Calculated properties

compound & symmetry & case & observed & functional & remark & result \\
\hline
Pb6S5Se & C2/m & - & - & r²SCAN & - & lattice constant a 7.358 Å; lattice constant b 12.75 Å; lattice constant c 7.361 Å; density 7.563 g/cm³; mean distance to the nearest neighbour 2.980 Å; β of the conventional cell 109.5 ° \\
NiV$_{5}$ & P2/m, No. 10 & +1.5% biaxial strain parallel to (001) & - & r²SCAN & - & lattice constant a 3.041 Å; lattice constant b 4.243 Å; lattice constant c 6.170 Å; density 6.744 g/cm³; mean distance to the nearest neighbour 2.494 Å; shortest distance from Ni to its first shell of neighbours 2.493 Å \\
CrRh2 & C2/m & - & - & GGA-PBEsol & - & lattice constant a 4.519 Å; lattice constant b 8.001 Å; lattice constant c 2.629 Å; density 11.07 g/cm³; mean distance to the nearest neighbour 2.599 Å; β of the conventional cell 125.6 ° \\
In4GaPAs4 & Imm2 & -1.6% uniaxial strain along [010] & - & r²SCAN & - & lattice constant a 4.219 Å; lattice constant b 4.160 Å; lattice constant c 30.21 Å; density 5.384 g/cm³; mean distance to the nearest neighbour 2.564 Å; shortest distance from In to its first shell of neighbours 2.562 Å \\
dicobalt nitride (Co$_{2}$N) & Pnnm, No. 58 & +0.8% biaxial strain parallel to (001) & Co2N (Pnnm): a = 4.606 Å (X-ray powder photographs, on the paper's own axes); unstrained Co2N (Pnnm): density = 7.66 g/cm³ (X-ray density) & r²SCAN & - & lattice constant a 4.236 Å; lattice constant b 4.590 Å; lattice constant c 2.767 Å; density 8.143 g/cm³; mean distance to the nearest neighbour 1.872 Å; shortest distance from Co to its first shell of neighbours 1.872 Å \\
SnGeSi$_{6}$ & P$\bar{4}$2m, No. 111 & - & - & r²SCAN & - & lattice constant a 5.604 Å; lattice constant c 5.611 Å; density 3.391 g/cm³; mean distance to the nearest neighbour 2.406 Å \\
hcp aluminium & - & - & Al (Fm-3m): density = 2.699 g/cm³ (99.996% Al) & r²SCAN & - & lattice constant a 2.825 Å; lattice constant c 4.640 Å; density 2.795 g/cm³; mean distance to the nearest neighbour 2.825 Å; shortest distance from Al to its first shell of neighbours 2.825 Å; longest distance from Al to its first shell of neighbours 2.836 Å \\
In$_{7}$N$_{3}$As$_{3}$Sb & Imm2, No. 44 & -1.6% [001] uniaxial strain & - & r²SCAN & - & lattice constant a 4.052 Å; lattice constant b 4.066 Å; lattice constant c 38.76 Å; density 6.201 g/cm³; mean distance to the nearest neighbour 2.411 Å; shortest distance from N to its first shell of neighbours 2.215 Å \\
NiAs-type magnesium selenide & P6$_{3}$/mmc, No. 194 & - & MgSe (phase not stated): density = 4.21 g/cm³ & r²SCAN & - & lattice constant a 3.841 Å; lattice constant c 6.404 Å; density 4.192 g/cm³; mean distance to the nearest neighbour 2.735 Å; shortest distance from Mg to another atom 2.735 Å \\
vanadium(II) selenide (VSe) & P6$_{3}$/mmc, No. 194 & - & a = 3.66, c = 5.988 Å (powder) & r²SCAN & not the ground state & lattice constant a 3.789 Å; lattice constant c 6.199 Å; density 5.598 g/cm³; mean distance to the nearest neighbour 2.681 Å; shortest distance from Se to its first shell of neighbours 2.681 Å; longest distance from Se to its first shell of neighbours 2.681 Å \\
Pd$_{2}$PtMg$_{3}$ & P4/mmm, No. 123 & - & - & r²SCAN & - & lattice constant a 3.019 Å; lattice constant c 10.26 Å; density 8.538 g/cm³; mean distance to the nearest neighbour 2.728 Å; mean distance from Pt to its 12 nearest neighbours 2.823 Å \\
BeZn3Te4 & I-42m & - & - & r²SCAN & - & lattice constant a 6.001 Å; lattice constant c 11.98 Å; density 5.508 g/cm³; mean distance to the nearest neighbour 2.534 Å; shortest distance from Te to its first shell of neighbours 2.469 Å; longest distance from Te to its first shell of neighbours 2.655 Å \\
Ru$_{2}$YSi$_{2}$ & Fmmm, No. 69 & - & - & r²SCAN & - & lattice constant a 5.890 Å; lattice constant b 5.891 Å; lattice constant c 9.534 Å; density 6.972 g/cm³; mean distance to the nearest neighbour 2.523 Å; mean distance from Ru to its 4 nearest neighbours 2.363 Å \\
AuIrFe$_{2}$ & C2/m, No. 12 & - & - & r²SCAN & - & lattice constant a 5.521 Å; lattice constant b 5.524 Å; lattice constant c 3.710 Å; density 14.70 g/cm³; mean distance to the nearest neighbour 2.693 Å; mean distance from Ir to its 12 nearest neighbours 2.716 Å \\
In3AlPAs3 & R3m & +1.5% uniaxial strain along [1-100] & - & HSE & - & lattice constant a 4.248 Å; lattice constant c 41.14 Å; density 4.909 g/cm³; mean distance to the nearest neighbour 2.543 Å; shortest distance from In to its first shell of neighbours 2.553 Å; longest distance from In to its first shell of neighbours 2.652 Å \\
Sc$_{3}$YO$_{8}$ & Cm, No. 8 & -1.6% biaxial strain parallel to (010) & - & r²SCAN & - & lattice constant a 12.65 Å; lattice constant b 3.525 Å; lattice constant c 6.515 Å; density 4.431 g/cm³; mean distance to the nearest neighbour 1.888 Å; shortest distance from Sc to its first shell of neighbours 2.038 Å \\